{"compound": "MgSnO₃", "space_group": "No. 161", "method": "HSE", "atomic volume [A^3/atom]": 11.1}
{"compound": "beta-TeO₃", "system": "Pt_Te defect, 1 in 8", "method": "r²SCAN", "net spin magnetisation per cell [Bohr magnetons]": 2, "largest single-site spin moment (m_max) [Bohr magnetons]": 0.517}
{"compound": "chalcopyrite CuInS2", "space_group": "I-42d", "system": "Cd substituting for Cu, 10% Cd", "experiment": "undoped CuInS2 (I-42d): band gap 1.5 eV (optical absorption and thermoreflectance)", "method": "HSE", "calculated width of the largest electronic gap close to E_F [eV]": 1.105, "calculated energy of the lowest unoccupied state relative to the highest occupied state [eV]": 0.000}
{"compound": "V3P", "space_group": "Pm-3n", "method": "BLYP", "remark": "doubtful: the average over energy may be far from the value at the Fermi level itself, and can even change the other way", "electronic density of states near the Fermi level (within about 0.4 eV) [states/eV per atom]": 0.849}
{"compound": "BaTeO4", "space_group": "P21/c", "system": "(001) surface, 20.3 Å film", "method": "sX-LDA", "VBM depth below vacuum [eV]": 6.72}
{"compound": "Sr₂Ta₂O₇(110)", "space_group": "No. 12", "system": "5.6 Å film", "method": "HSE12s+SOC", "VBM depth below vacuum [eV]": 7.68}
{"compound": "epsilon-Ti2N", "space_group": "P42/mnm", "system": "(001) surface, 4.5 Å film", "method": "GGA-PBEsol", "surface energy γ [J/m²]": 2.91}
{"compound": "NiBi₂O₆", "space_group": "No. 136", "system": "Cl_O defect (next to 1 Ni), 1 in 24", "method": "GAM", "electronic density of states near the Fermi level (within about 0.4 eV) [states/eV per atom]": 0.295, "degree of spin polarisation around E_F [%]": -60.17, "net spin magnetisation per cell [Bohr magnetons]": 7.837, "largest single-site spin moment (m_max) [Bohr magnetons]": 1.492}
{"compound": "HfTi₂CrC₄(010)", "space_group": "No. 12", "system": "7.7 Å film", "method": "LDA", "magnetic moment [μB/atom]": 0.07}
{"compound": "BaSrRh₂Co₂Sn₄", "space_group": "No. 74", "method": "PET-OMat-S (machine-learned potential)", "compression modulus [GPa]": 75}
{"compound": "Mn₃RhN", "space_group": "No. 115", "system": "Ni_Rh defect, 1 in 8", "method": "GGA-PBEsol", "substitution energy [eV]": 0.44}
{"compound": "MoP", "space_group": "P3m1", "system": "Nb substituting for Mo, 1 in 18", "method": "HSE", "substitution energy [eV]": -0.67}
{"compound": "PdAuCu₂Sn₂", "space_group": "No. 74", "method": "LDA", "remark": "doubtful", "electronic density of states near the Fermi level (within about 0.4 eV) [states/eV per atom]": 0.358}
{"compound": "NaAg₂InCl₆", "space_group": "No. 146", "method": "HSE", "ΔE_f [eV/atom]": -1.13}
{"compound": "Ga3AlSiO8", "space_group": "Cm", "system": "S substituting for O (site 2 of 8), 1 in 16", "method": "SevenNet-0 (machine-learned potential)", "substitution energy [eV]": 4.50}
{"compound": "CsLiTlBi", "space_group": "No. 160", "system": "V_Li⁰ defect, 32-atom cell, from the pure elements", "method": "HSE", "remark": "doubtful: it includes the strain energy of another functional's geometry", "E_f [eV]": 1.25}
{"compound": "Nb₂CrW₂", "space_group": "No. 12", "method": "HSE", "remark": "doubtful: it includes the strain energy of another functional's geometry", "mixing energy relative to Cr₃W₂ and Nb₃W₂ in the C2/m structure [meV/atom]": 11.31}
{"compound": "Zn₂SnSiAs₄(100)", "space_group": "No. 121", "system": "5.7 Å film", "method": "GGA-PBEsol", "VBM depth below vacuum [eV]": 5.21}
{"compound": "Cd₂HgO₃", "space_group": "No. 8", "system": "V_Hg⁰ defect, 30-atom cell", "method": "PBEsol0", "calculated width of the largest electronic gap close to E_F [eV]": 0.832, "calculated energy of the lowest unoccupied state relative to the highest occupied state [eV]": 0.832, "net spin magnetisation per cell [Bohr magnetons]": 2, "largest single-site spin moment (m_max) [Bohr magnetons]": 0.734}
{"compound": "Ag₄Al(110)", "space_group": "No. 87", "system": "4.5 Å film", "method": "GGA-PBEsol", "remark": "doubtful", "electronic density of states near the Fermi level (within about 0.2 eV) [states/eV per atom]": 0.333}
{"compound": "MgLa₂Ni₄Sb₃", "space_group": "No. 115", "system": "Mg_Sb⁰ defect (5-fold site), 30-atom cell, from the pure elements", "method": "TM", "remark": "doubtful: it includes the strain energy of another functional's geometry", "E_f [eV]": 2.47}
{"compound": "rhombohedral LaCuO₃", "system": "Mo_Cu defect, 1 in 8", "method": "GGA-PBEsol", "electronic density of states near the Fermi level (within about 0.4 eV) [states/eV per atom]": 0.267}
{"compound": "BeAl2SiN4", "space_group": "I-42m", "system": "Ga substituting for Al, 1 in 16", "method": "OFR2", "calculated width of the largest electronic gap close to E_F [eV]": 3.536, "calculated energy of the lowest unoccupied state relative to the highest occupied state [eV]": 3.536}
{"compound": "Pd₈CuIn₂", "space_group": "No. 12", "method": "GGA-PBEsol", "electronic density of states near the Fermi level (within about 0.4 eV) [states/eV per atom]": 0.665, "isotropic shear modulus μ (Hill approximation) [GPa]": 50.97, "isotropic Young's modulus in the Voigt–Reuss–Hill (VRH) scheme [GPa]": 139.2, "VRH Poisson's ratio": 0.366, "polycrystalline longitudinal sound velocity [km/s]": 4.594, "polycrystalline transverse sound velocity [km/s]": 2.115}
{"compound": "CaMnRuGe2", "space_group": "I-4m2", "method": "GGA-PBEsol", "polycrystalline transverse sound velocity [km/s]": 2.790, "Debye characteristic temperature from elastic data [K]": 358.7}
{"compound": "Y₆MoO₁₂", "space_group": "No. 148", "system": "Hf_Y defect, 1 in 12", "method": "WC", "remark": "doubtful: it includes the strain energy of another functional's geometry", "substitution energy [eV]": -0.04}
{"compound": "NiAu2Sb6", "space_group": "P-31m", "system": "(11-20) surface, 6.8 Å film", "method": "GGA-PBEsol", "remark": "doubtful: this method may have relaxed the cell to another structure than the given one", "surface energy γ [J/m²]": 0.63}
{"compound": "BaSrTe₂(112̄0)", "space_group": "No. 160", "system": "11.7 Å film", "method": "r2SCAN+D4", "VBM depth below vacuum [eV]": 4.26}
{"compound": "Zr₆PdTe₂", "space_group": "No. 157", "system": "Pd_Zr⁰ defect (12-fold site), 27-atom cell", "method": "optB88-vdW", "electronic density of states near the Fermi level (within about 0.4 eV) [states/eV per atom]": 0.748}
{"compound": "Ba2UMnO6", "space_group": "Fm-3m", "method": "HSE", "remark": "doubtful", "calculated width of the largest electronic gap close to E_F [eV]": 1.765}
{"compound": "In₆AlP₇", "space_group": "No. 8", "method": "HSE", "calculated width of the largest electronic gap close to E_F [eV]": 1.667, "calculated energy of the lowest unoccupied state relative to the highest occupied state [eV]": 1.667}
{"compound": "CaScCuS₂Te", "space_group": "No. 63", "system": "Te_S⁰ defect, 36-atom cell, from the pure elements", "method": "HSE", "remark": "doubtful: it includes the strain energy of another functional's geometry", "E_f [eV]": 1.05}